Calculated properties

With DFT (PBEsol), we obtain for ordered ZnSe0.5Te0.5 (P4/mmm) a bulk modulus B0 of 72 GPa.
Calculations on Ag2Ca3Ge (P4/mmm) with r2SCAN meta-GGA yield a ρ_calc of 4.625 g cm⁻³, a mean distance to the closest neighbouring atom of 3.149 angstrom, an a-axis lattice constant of 3.629 angstrom, a lattice constant c of 11.14 angstrom and a mean bond length between the Ge site and its 8 nearest neighbours of 3.117 angstrom.
Calculations on CdHfN2 (R-3m) (+1.6% (0001) biaxial strain, out-of-plane dimension fixed) with r2SCAN meta-GGA yield a lowest zone-center optical phonon frequency (negative if imaginary) of 59.56 cm⁻¹, an orientationally averaged electronic relative permittivity εr,∞ of 8.637, a polarization-averaged long-wavelength refractive index of 2.939 and an optical anisotropy Δn (ne − no) of -0.205.
Calculations on PRhSe (P213) with PET-OMat-S (machine-learned potential) yield a lowest zone-center optical phonon frequency (negative if imaginary) of 142.8 cm⁻¹.
Measurements on Bi2HgS4 (C2/m) find a band gap of 1.41 eV (powder, diffuse reflectance). Calculations on grumiplucite (Bi2HgS4) (C2/m) with HSE06 hybrid DFT yield a calculated VBM–CBM gap of 2.06 eV.
With SevenNet-l3i5 (machine-learned potential), we obtain for H4Li2Pd (I4/mmm) (remark: without LO-TO splitting) a highest optical phonon frequency at Γ of 1917 cm⁻¹.
Calculations on half-Heusler GePdTi with DFT-LDA yield a me* of 1.17 mₑ.
Calculations on ZrSe2 (R-3m) with r2SCAN+D3(BJ) yield a volume of 26.2 A^3/atom.
Calculations on YTl2BiSe4 (P2/m) with SevenNet-0 (machine-learned potential) yield a volume of 30.3 A^3/atom.
With G0W0+BSE, we obtain for CClN (Pmmn) a refractive index at 589 nm including excitonic effects of 1.582.
Calculations on BO2SeY (Cmc21) with r2SCAN meta-GGA yield a formation energy per atom of -2.72 eV atom⁻¹.
Calculations on Mo3CuAl2 (Pm) (on the lattice of Ti3CuAl2) with HSE12+SOC yield a density of electronic states g(E) within roughly 0.2 eV on either side of the Fermi level of 0.475 states/eV per atom.
With HSE06 hybrid DFT, we obtain for AgB2LiS4 (I-4) a volume of 15.4 A^3/atom.
Calculations on GdO4Sr (Cm) (in the SrLaO4 lattice) with MACE-MPA-0 (machine-learned potential) (remark: without LO-TO splitting) yield a highest optical phonon frequency at Γ of 947 cm⁻¹.
Calculations on O6SnTi2 (Ima2) with DFT (PBEsol) (remark: without LO-TO splitting) yield a highest optical phonon frequency at Γ of 952 cm⁻¹.
With HSE06 hybrid DFT, we obtain for LiZrIrPb (F-43m) a calculated VBM–CBM gap of 2.05 eV.